Hg2InVAs4 (I-4) by DFT-r2SCAN => N(E) within ~0.2 eV of EF 0.190 states/eV per atom
VOBr, free-standing 2D crystal, +4% biaxial strain in its plane by revPBE => N(E) within ~0.2 eV of EF 0.817 states/eV per atom, spin polarization P close to the Fermi level 100 %, maximum local spin moment 1.983 μ_B, strain energy 24.12 meV atom⁻¹, mean in-plane stress (σxx + σyy)/2 (negative in compression) 4.460 N/m
AgAs3 (Pm-3m) by r2SCAN+D3(BJ) (remark: doubtful: the k-mesh, or the interpolation on it, may be too coarse) => N(E) within ~0.2 eV of EF 0.573 states/eV per atom, mean carrier speed at the Fermi energy 7.100 10⁵ m/s
Hf2P (P-62m), -1.5% biaxial strain in the (0001) plane by DFT-PBE => N(E) within ~0.2 eV of EF 0.571 states/eV per atom
Li3Hg (Pm-3m) by vdW-DF-cx => N(E) within ~0.2 eV of EF 0.372 states/eV per atom, mean carrier speed at the Fermi energy 8.199 10⁵ m/s
Li5As (R32) by LAK => N(E) within ~0.2 eV of EF 0.310 states/eV per atom
NaPb (Pm-3m) by DFT-PBEsol => N(E) within ~0.2 eV of EF 0.422 states/eV per atom, mean carrier speed at the Fermi energy 11.86 10⁵ m/s, VRH shear modulus G 9.35 GPa, Young's modulus (Voigt–Reuss–Hill average) 25.14 GPa, stiffness matrix element C11 29.54 GPa, stiffness matrix element C12 25.53 GPa
CdZn2Sb2 (P-3m1) by LAK => N(E) within ~0.2 eV of EF 0.217 states/eV per atom
Ca2Ge (P63/mmc), at 2 GPa by DFT (LDA) => N(E) within ~0.2 eV of EF 0.090 states/eV per atom
MgIn (P4/mmm), +1% biaxial strain in the (110) plane by AM05 => N(E) within ~0.2 eV of EF 0.398 states/eV per atom, mean carrier speed at the Fermi energy 12.98 10⁵ m/s, strain energy 1.414 meV atom⁻¹, average in-plane normal stress (+ tensile, − compressive) 0.943 GPa
Hf2NbO6 (P-3m1), +1.5% uniaxial strain along [1-100] by DFT-PBEsol => N(E) within ~0.2 eV of EF 0.687 states/eV per atom, strain energy 1.261 meV atom⁻¹, uniaxial tensile stress (negative in compression) 2.856 GPa
tetragonal perovskite SrRuO3 (I4/mcm), +3% uniaxial strain along [110] by DFT-PBE => N(E) within ~0.2 eV of EF 0.493 states/eV per atom, spin polarization P close to the Fermi level -31.05 %, maximum local spin moment 1.280 μ_B, strain energy 7.305 meV atom⁻¹, uniaxial tensile stress (negative in compression) 6.078 GPa [observed: unstrained SrRuO3 (Pnma): ordered moment = 1.4 μB (for Ru, neutron powder diffraction)]
ordered ZrS1.5Te0.5 (P3m1) by optB88-vdW => N(E) within ~0.2 eV of EF 0.192 states/eV per atom
CuFeI4 (Cm) by r2SCAN+rVV10 => N(E) within ~0.2 eV of EF 0.703 states/eV per atom, spin polarization P close to the Fermi level -77.23 %, maximum local spin moment 3.536 μ_B
AlB2-type CrB2 (P6/mmm), at 8 GPa by DFT-PBEsol => N(E) within ~0.2 eV of EF 0.765 states/eV per atom, mean carrier speed at the Fermi energy 2.815 10⁵ m/s, spin polarization P close to the Fermi level 50.97 %, maximum local spin moment 0.771 μ_B [observed: CrB2 (P6/mmm): ordered moment = 0.5 μB (for Cr, in a cycloidal order, by neutron scattering, on a very thin sample)]
SrBaRu2O6 (Fm-3m) by DFT-PBEsol => N(E) within ~0.2 eV of EF 0.582 states/eV per atom, spin polarization P close to the Fermi level 11.61 %